Calculated properties

Ti3Cu4 (I4/mmm) (-2% biaxial strain in the (001) plane) was studied in r2SCAN+D3(BJ)-ATM, where its average DOS within approximately ±0.2 eV of the Fermi level equals 0.413 states/eV per atom, its spin polarization near the Fermi level equals -1.10 % and its maximum local spin moment equals 0.421 μ_B. In experiments on unstrained Ti3Cu4 (I4/mmm), the ordered moment is 0.17 μB (single crystal, for Ti, 5 K, single-crystal neutron diffraction).